First-principles data

KZnP in P63/mmc by PBEsol (remark: doubtful: two programs disagree under PBEsol) -> mean lattice thermal conductivity at 300 K 6.127 W/(m K), lattice thermal conductivity across the c axis at 300 K 8.027 W/(m K), mean lattice thermal conductivity at 300 K with a single isotope of each element 6.409 W/(m K)
BaLaO2Cl in P4mm by PET-MAD-S 1.6+D3(BJ) (machine-learned potential) -> volume 25 Å³ per atom
InGaAl2N4 in R-3m by vdW-DF3-opt1 -> calculated band gap 2.0 eV
TaW7 in P4/mmm by MACE-MPA-0 (machine-learned potential) -> bulk modulus 358 GPa
ordered In0.5Ga0.5P in P3m1, under 1 GPa pressure by PBEsol -> volume 22 Å³ per atom
LaBiScAlO6 in R3 by MACE-MPA-0 (machine-learned potential) -> lowest optical phonon at the zone centre (negative if imaginary) 84.20 cm⁻¹
KCuAgBiCl6 in R3 by vdW-DF-cx (remark: doubtful: it relaxed to a cell whose proportions differ from the given one's by over 8%) -> volume 28 Å³ per atom
ZrAuZn in I4mm by r2SCAN -> energy of formation -0.4 eV per atom
NbIr5Al4 in P4/mmm by PET-OMAD-S (machine-learned potential) -> volume 14 Å³ per atom
beta-Y2Si2O7 in C2/m, +1% biaxial strain in the (001) plane by PBEsol -> energy relative to the unstrained cell 1.639 meV/atom, mean in-plane stress, positive in tension 2.019 GPa
marcasite-type ruthenium diarsenide in Pnnm, +3% uniaxial deformation along [001] by LDA -> volume 17 Å³ per atom [experiment: unstrained RuAs2 (Pnnm): volume 16.61 Å³/atom (diffraction)]
Mg4RhAu in P4/mmm by HSE06 -> energy of formation -0.5 eV per atom
ordered Rb0.5Cs0.25K0.25AgS in C2/m, (100)-plane biaxial strain: -1% by evGW0@r2SCAN -> calculated smallest direct gap 1.226 eV
Ba3Sc4O9 in R-3 by PBEsol -> shear modulus (Hill average) 66.03 GPa, Young's modulus (Hill average) 169.6 GPa, elastic constant C11 241.8 GPa, elastic constant C12 86.20 GPa, elastic constant C13 62.62 GPa
NbMoRhAl5 in Pmm2 by r2SCAN -> calculated band gap 0.0 eV
Sr2NCl in R-3m, on the lattice of Ba2NCl by HSE06 -> calculated smallest direct gap 2.431 eV
CaLaPt2As2 in P-3m1 by PBEsol -> energy of formation -1.2 eV per atom
LaCu2Ag3 in P6/mmm by OFR2 -> energy of formation -0.1 eV per atom
Ti2PtAgAl2 in P-6m2 by PET-OMAD-S (machine-learned potential) -> energy of formation -0.6 eV per atom
Mg2ScNbO6 in Fm-3m by PBEsol -> lowest optical phonon at the zone centre (negative if imaginary) -306.5 cm⁻¹, birefringence (extraordinary less ordinary index) 0.000
Zn2InAl2 in I4/mmm by HSE06 -> energy of formation 0.1 eV per atom
LiFeF4 in Cmmm by PBE0 -> calculated band gap 5.4 eV
VMoPtNi in Pmmm by PBEsol -> Poisson's ratio (Hill average) 0.298, longitudinal speed of sound in a polycrystal 5.851 km/s, transverse speed of sound in a polycrystal 3.140 km/s, elastic Debye temperature 441.4 K
Pd4S (tetrapalladium sulfide) in P-421c, +2.4% uniaxial deformation along [100] by PBEsol -> density of states within about 0.2 eV of the Fermi level 0.526 states/eV per atom, energy relative to the unstrained cell 4.067 meV/atom, uniaxial stress, positive in tension 3.710 GPa